{"compound": "SmMn6Sn6", "space_group": "P6/mmm", "method": "r2SCAN meta-GGA", "volume [Å³ per atom]": 20}
{"compound": "Cu2TiTe3", "space_group": "C2/m", "method": "r2SCAN+rVV10", "volume [Å³ per atom]": 23, "measured": "volume 22.98 Å³/atom (diffraction)"}
{"compound": "Zr2Au3Al4", "space_group": "P21/c", "system": "no spin", "method": "r2SCAN meta-GGA", "volume [Å³ per atom]": 17}
{"compound": "CaGeSe2", "space_group": "P21/c", "method": "r2SCAN+rVV10", "volume [Å³ per atom]": 25}
{"compound": "KC3O4N3", "space_group": "C2/m", "method": "r2SCAN meta-GGA", "volume [Å³ per atom]": 13, "measured": "volume 12.27 Å³/atom (93 K, diffraction)"}
{"compound": "Rh2AgZn3", "space_group": "Cmmm", "method": "r2SCAN+rVV10", "volume [Å³ per atom]": 14}
{"compound": "Pu3Co", "space_group": "Cmcm", "method": "r2SCAN meta-GGA", "volume [Å³ per atom]": 24, "measured": "volume 21.98 Å³/atom (diffraction)"}
{"compound": "Ti4C3O", "space_group": "R-3m", "method": "r2SCAN meta-GGA", "volume [Å³ per atom]": 10}
{"compound": "ordered MoSe0.5S1.5", "space_group": "P-6m2", "method": "r2SCAN+rVV10", "volume [Å³ per atom]": 19}
{"compound": "W2NiP3", "space_group": "C2/m", "method": "r2SCAN meta-GGA", "volume [Å³ per atom]": 14}
{"compound": "spinel manganese chromite", "method": "r2SCAN+U+rVV10", "volume [Å³ per atom]": 11, "measured": "volume 10.72 Å³/atom (diffraction)"}
{"compound": "Ag8Hg3Ge4OsTe8S8", "space_group": "P1", "method": "r2SCANh", "volume [Å³ per atom]": 27}
{"compound": "barium tritelluride (BaTe3)", "space_group": "P-421m", "method": "r2SCAN+rVV10", "volume [Å³ per atom]": 35}
{"compound": "La5Pb3", "space_group": "P63/mcm", "method": "DFT-LDA", "volume [Å³ per atom]": 33}
{"compound": "La2Rh2In", "space_group": "P4/mbm", "method": "r2SCAN meta-GGA", "volume [Å³ per atom]": 23}
{"compound": "ordered Ag2Te0.5Se0.5", "space_group": "P21", "method": "r2SCAN meta-GGA", "volume [Å³ per atom]": 23}
{"compound": "U2Co21B6", "space_group": "Fm-3m", "method": "r2SCAN meta-GGA", "volume [Å³ per atom]": 10, "measured": "volume 10.19 Å³/atom (diffraction)"}
{"compound": "YFe2Ge2", "space_group": "I4/mmm", "method": "r2SCAN meta-GGA", "volume [Å³ per atom]": 17}
{"compound": "Ho3Co4Ga4", "space_group": "I-43m", "method": "revTPSS", "volume [Å³ per atom]": 17}
{"compound": "Sn7W8TcO32", "space_group": "C2", "method": "r2SCAN meta-GGA", "volume [Å³ per atom]": 14}
{"compound": "Nb7Mo", "space_group": "P-6m2", "method": "r2SCAN meta-GGA", "volume [Å³ per atom]": 18}
{"compound": "Sc3In2Te6", "space_group": "C2/m", "method": "r2SCAN meta-GGA", "volume [Å³ per atom]": 32}
{"compound": "Hf4BN2", "space_group": "Cmcm", "method": "DFT (PBEsol)", "volume [Å³ per atom]": 13}
{"compound": "AgTe3", "space_group": "Im-3m", "method": "r2SCAN+rVV10", "volume [Å³ per atom]": 28, "measured": "AgTe3 (R3m): volume 28.44 Å³/atom (diffraction)"}
{"compound": "Ir3Ge4", "space_group": "Pnma", "method": "r2SCAN meta-GGA", "volume [Å³ per atom]": 16}
{"compound": "Mg2Te3O8", "space_group": "C2/c", "method": "r2SCAN meta-GGA", "volume [Å³ per atom]": 15}
{"compound": "BaGeTeO6", "space_group": "P-6c2", "method": "r2SCAN meta-GGA", "volume [Å³ per atom]": 15}
{"compound": "RbAg3Al2", "space_group": "Cmcm", "method": "r2SCAN meta-GGA", "volume [Å³ per atom]": 23}
{"compound": "CuIn3As2Se2", "space_group": "P-4m2", "method": "r2SCAN+rVV10", "volume [Å³ per atom]": 26}
{"compound": "Sr7MgAl16Si16O64", "space_group": "P1", "system": "no spin", "method": "r2SCAN meta-GGA", "volume [Å³ per atom]": 13}
{"compound": "BaAl2Sb2O7", "space_group": "R32", "method": "r2SCAN meta-GGA", "volume [Å³ per atom]": 17}
{"compound": "YHgCd2", "space_group": "Cmcm", "method": "r2SCAN meta-GGA", "volume [Å³ per atom]": 23}